Q: What does PBEsol give for In3GaAs4 (Amm2)?
A: The volume per atom is 26.8 Å^3/atom.

Task: estimate the PBEsol result for ThSbTe (P4/nmm) ((001) biaxial strain, ε = +1%).
Answer: volume per atom 29.2 Å^3/atom

Q: What does PBEsol+D3 give for tetragonal silicon(IV) sulfide?
A: The volume per atom is 20.3 Å^3/atom.
Measurements on it find a volume of 21.34 Å³/atom (diffraction).

Q: What does optB88-vdW give for Sn8S3Se3Te2 (Pm) (+3% uniaxial strain along [100])?
A: The volume per atom is 30.9 Å^3/atom.

Task: estimate the r2SCAN result for Ni2InBi (P4mm) (pressure: 12 GPa).
Answer: volume per atom 16.1 Å^3/atom

Q: What does PBEsol give for SiGe (I-4m2)?
A: The volume per atom is 16.6 Å^3/atom.

Q: What does PET-OMat-S (machine-learned potential) give for Co2Ni5 (Immm)?
A: The volume per atom is 10.8 Å^3/atom.

Q: What does SevenNet-l3i5 (machine-learned potential) give for In3PAs2 (P3m1) (+1.5% biaxial strain in the (0001) plane)?
A: The volume per atom is 29.2 Å^3/atom.

Task: estimate the PET-OMAD-S (machine-learned potential) result for h-tungstia (P6/mmm) (pressure: 8 GPa).
Answer: volume per atom 14.4 Å^3/atom
Measurements on WO3 (P6/mmm) at ambient pressure find a volume of 14.99 Å³/atom (diffraction).

Task: estimate the rigid-ion Morse (force field) result for SnSiO4 (I-4m2).
Answer: volume per atom 11.1 Å^3/atom

Q: What does LDA give for Si2GeN4 (P2_1/m) (ε_[100] = +1%, uniaxial)?
A: The volume per atom is 11.0 Å^3/atom.

Task: estimate the r2SCAN result for rhombohedral Sb (R-3m) (-1.5% uniaxial strain along [1-100]).
Answer: volume per atom 31.4 Å^3/atom
Experimentally, unstrained Sb (R-3m) has a volume of 29.96 Å³/atom (4 K, diffraction).

Task: estimate the PBE result for rutile (titanium(IV) oxide) ((100) biaxial strain, ε = -1.5%).
Answer: volume per atom 10.5 Å^3/atom
Experiment gives unstrained TiO2 (P42/mnm) a volume of 10.41 Å³/atom (diffraction).

Q: What does r2SCAN give for zirconium(IV) carbide (ZrC) (P6_3/mmc) (pressure: 10 GPa)?
A: The volume per atom is 12.5 Å^3/atom.
In the lab, ZrC (Fm-3m) at ambient pressure shows a volume of 12.98 Å³/atom (298 K, diffraction).

Q: What does rigid-ion Morse (force field) give for Ba3SnTi2O9 (P4/mmm) (ε_[001] = -1.6%, uniaxial)?
A: The volume per atom is 13.2 Å^3/atom.

Q: What does PBE give for NaTmO2 (I4_1/amd) ((001) biaxial strain, ε = -1.5%)?
A: The volume per atom is 13.4 Å^3/atom.